DFT results

Q: What does rVV10 give for Hg1 Ti2 (I4/mmm) (remark: without LO-TO splitting)?
A: The highest optical phonon frequency at Γ is 246 cm^-1.

Task: estimate the GGA-PBEsol result for Ca1 O3 Ti1 (R-3).
Answer: V/N 11.9 Å³ per atom
In experiments on Ca1 O3 Ti1 (Pnma), the volume is 11.17 Å³/atom (diffraction).

Task: estimate the r2SCAN meta-GGA result for SiGeO4 (P1) (at 6 GPa).
Answer: V/N 11.4 Å³ per atom

Q: What does optPBE-vdW give for Ag2 Eu1 Si2 (I4/mmm)?
A: The theoretical energy band gap is 0.00 eV.